First-principles data

Task: estimate the DFT-r2SCAN result for AgSbTe [Pnma].
Answer: average volume per atom 33.3 Å3/atom

Q: What does r²SCANh give for Hg2SnGeP4 [I-4]?
A: The average volume per atom is 23.7 Å3/atom.

Q: What does DFT-r2SCAN give for Ba2CaIrO6 [Fm-3m]?
A: The average volume per atom is 14.7 Å3/atom.
Measurements on it find a volume of 14.63 Å³/atom (298 K, diffraction).

Q: What does rev-vdW-DF2 give for AuSCl [P2_1/c]?
A: The average volume per atom is 24.9 Å3/atom.

Q: What does r²SCAN+U+rVV10 give for ZnMnCl4 [P2_1/c]?
A: The average volume per atom is 23.2 Å3/atom.

Task: estimate the DFT-r2SCAN result for Li3AlMo2O6(AsO4)2 [P-1].
Answer: average volume per atom 11.1 Å3/atom
In experiments on Li3AlMo2O6(AsO4)2 (P-1), the volume is 11.31 Å³/atom (298 K, diffraction).

Q: What does DFT-HSE06 give for InGaSeS2 [Cc]?
A: The average volume per atom is 25.7 Å3/atom.

Task: estimate the r²SCAN+rVV10 result for KScS2 [P6_3/mmc].
Answer: average volume per atom 22.7 Å3/atom
Experiment gives KScS2 (R-3m) a volume of 22.76 Å³/atom (292 K, diffraction).

Q: What does DFT-r2SCAN give for TlSc4S3 [P6_3/mmc]?
A: The average volume per atom is 19.4 Å3/atom.

Task: estimate the r²SCAN+rVV10 result for Bi2OSe2 [P4/nmm].
Answer: average volume per atom 23.9 Å3/atom

Q: What does DFT-r2SCAN give for ZnInAsSe [Pmn2_1]?
A: The average volume per atom is 25.6 Å3/atom.

Task: estimate the r²SCAN+rVV10 result for BaGe7P12 [R-3].
Answer: average volume per atom 21.5 Å3/atom

Task: estimate the DFT-r2SCAN result for Ga2AlAsSe3 [Cm].
Answer: average volume per atom 24.6 Å3/atom

Q: What does DFT-r2SCAN give for Ca7Sb3N2 [I4/mmm]?
A: The average volume per atom is 24.8 Å3/atom.

Q: What does DFT-r2SCAN give for Y4Al4O11 [P1]?
A: The average volume per atom is 10.7 Å3/atom.

Task: estimate the DFT-r2SCAN result for Y3PtAl3Ge2 [P-62m].
Answer: average volume per atom 19.8 Å3/atom

Q: What does r²SCAN+rVV10 give for Ba8In8O19 [Cm]?
A: The average volume per atom is 17.2 Å3/atom.

Task: estimate the DFT-r2SCAN result for NaPdF3 [Pnma].
Answer: average volume per atom 13.1 Å3/atom

Task: estimate the DFT-r2SCAN result for ThCr2Si2-type YIr2Si2.
Answer: average volume per atom 16.4 Å3/atom
Measurements on YIr2Si2 (P4/nmm) find a volume of 16.12 Å³/atom (293 K, diffraction).

Task: estimate the DFT-r2SCAN result for LiSc3Ru2 [P4/mmm].
Answer: average volume per atom 18.8 Å3/atom

Q: What does r²SCAN+U give for orthorhombic CaVO3 [Pnma]?
A: The average volume per atom is 10.8 Å3/atom.

Task: estimate the DFT-r2SCAN result for La6HfO12 [R-3].
Answer: average volume per atom 16.3 Å3/atom

Q: What does DFT-r2SCAN give for CoAl5 [I4/mcm]?
A: The average volume per atom is 15.3 Å3/atom.

Task: estimate the optB86b-vdW result for CSe2 [Cmce].
Answer: average volume per atom 28.0 Å3/atom